DFT results

We ran DFT-PBEsol on CdHg2SeTe2 (Cmc21) and found that its formation energy is -0.25 eV per atom. When Al$_2$Ga$_3$InP$_6$ (C222, no. 21) is calculated with DFT-HSE06, the computed max. energy gap near E$_F$ is 2.293 eV and the computed energy gap between occupied and unoccupied states is 2.293 eV. When a neutral Te-on-Sr antisite (next to 2 Ge, 3 I and 1 Te) in Sr4GeTeI2 (P2/m) (32-atom cell, from the pure elements) is calculated with DFT-HSE06 (remark: doubtful: it includes the strain energy of another functional's geometry), the E$_{form}$ is 0.47 eV. When neutral antisite Ti on the Ta sublattice in SiTaTi (P31m, no. 157) (27-atom simulation cell, with respect to the elemental phases) is calculated with SOGGA11 (remark: doubtful: it includes the strain energy of another functional's geometry), the E$_{form}$ is -0.50 eV. When As replacing Se (next to 1 Cd, 1 Mg and 2 Zn) in CdMgSe$_4$Zn$_2$ (Cm, no. 8) (substitution level 1/16) is calculated with r2SCAN+rVV10 (remark: doubtful: it includes the strain energy of another functional's geometry), the substitution energy is 2.52 eV. When Al$_2$CaRh$_2$ (P4/nmm, no. 129) is calculated with DFT (LDA), the density of states within about 0.2 eV of the Fermi energy is 0.375 states/eV per atom. When the (110) surface of In2AsSb (I-42d) (8.9 Å film) is calculated with DFT (LDA), the computed smallest direct gap is 0.671 eV. In experiments on InAs0.50Sb0.50 (alloy, zinc blende, F-43m), the band gap is 0.11 eV (film, 5 K, magneto-infrared transmission). When Si substituting for Ge in GdNiAl4Ge2 (R-3m) (1 in 8) is calculated with DFT-PBEsol, the substitution energy is 0.22 eV. We ran DFT-PBEsol on the (11$\bar{2}$0) surface of Co$_2$NiRu$_3$ (P3m1, no. 156) (3.9-Å-thick slab) and found that its γ$_{surf}$ is 3.13 J/m2. We ran DFT-PBEsol on AgMo$_5$ (P2/m, no. 10) and found that its formation energy is 0.22 eV per atom. We ran DFT-PBEsol on Cd$_8$Hg$_2$SSe$_6$Te$_3$ (Pm, no. 6) (remark: doubtful: the k-mesh, or the interpolation on it, may be too coarse) and found that its lattice constant a is 7.575 Å and its unit-cell edge length b is 4.389 Å. We ran DFT-PBEsol on the (11$\bar{2}$0) surface of Cd$_3$S$_2$Te (P3m1, no. 156) (8.5-Å-thick slab) and found that its ionisation energy is 5.60 eV.